Al2CS (space group R3m) (-3.6% biaxial strain in the (0001) plane, other dimensions held) was studied in PBEsol, where its strain energy per atom equals 39.06 meV per atom and its mean biaxial stress (tension positive) equals -12.17 GPa.
Within RPBE, TaNbMo6 (space group P4/mmm) (remark: doubtful: it includes the strain energy of another functional's geometry) is found to have a formation energy of 0.3 eV per atom.
Within PBE+D3(BJ), TaSe2 (space group R-3m) (on the lattice of TaS2) is found to have a density of electronic states g(E) within roughly 0.2 eV on either side of the Fermi level of 0.484 states/eV per atom, a mean magnitude of the group velocity on the Fermi surface of 6.020 10⁵ m/s, a Drude plasma energy ħω_p averaged over directions of 5.121 eV, a Drude plasma frequency for light polarized in the basal plane of 5.809 eV, a c-axis Drude plasma frequency of 3.345 eV and a product of resistivity and electron mean free path, averaged over directions of 11.98 10⁻¹⁶ Ω m². In experiments on TaSe2 (P63/mmc), the plasma energy is 0.746 eV (along c, from the spectral weight below 2,000 cm⁻¹, by infrared reflectivity, on a single crystal). In experiments on unstrained TaSe2 (P63/mmc), the plasma energy is 0.746 eV (single crystal, along c, polarised reflectivity).
Within PBE+U, Na3Ag2NiO4 (space group Pmn2_1, #31) is found to have a net magnetization of 0.0 μB/atom.
Within PBE, LaNi2Zn (space group P6_3/mmc, #194) (+1.5% isotropic strain within the (10-10) plane) is found to have a computed electronic band gap of 0.0 eV.
A free-standing 2D crystal of ordered ZrSe1.5S0.5 was studied in PBEsol, where its electron effective mass equals 0.35 m_0.
Within PET-MAD-S 1.6+D3(BJ) (machine-learned potential), indium monotelluride (InTe) (space group C2/m, #12) (remark: doubtful: it relaxed to a cell whose proportions differ from the given one's by over 8%) is found to have a cell volume per atom of 32 Å³ per atom. In experiments on InTe (Fm-3m), the volume is 29.22 Å³/atom (diffraction).
Within PBE+U, Ba3LaNiO6 (space group R-3c, #167) is found to have a maximum local spin moment of 1.600 μB.